DFT results

GAM predicts that Y2ScRh3Ni6 [C2/m, monoclinic] has a volume of 15.1 Å^3/atom.

DFT-PBEsol gives ordered InAs0.4Sb0.6 [R-3m, rhombohedral] a volume of 25.5 Å^3/atom.

optB88-vdW gives SrGaN [P4/nmm] a volume of 19.2 Å^3/atom.

Measurements on CsAu (Pm-3m) find a volume of 38.60 Å³/atom (293 K, diffraction). PET-OMAD-S (machine-learned potential) predicts that CsAu (cesium auride) [Fm-3m, cubic] has a volume of 44.2 Å^3/atom.

rMS-RPBEl gives NbCo4Ag [F-43m] (remark: doubtful) a volume of 12.7 Å^3/atom.

DFT-r2SCAN predicts that BaY2O2 [I4/mmm, tetragonal] has a volume of 29.1 Å^3/atom.

DFT-PBEsol gives Cd4HgSSe4 [R3m, rhombohedral] (-0.8% biaxial strain in the (0001) plane) a volume of 27.3 Å^3/atom.

PET-MAD-S 1.6 (machine-learned potential) predicts that LaTa2Ir2 [I4/mmm] has a volume of 21.2 Å^3/atom.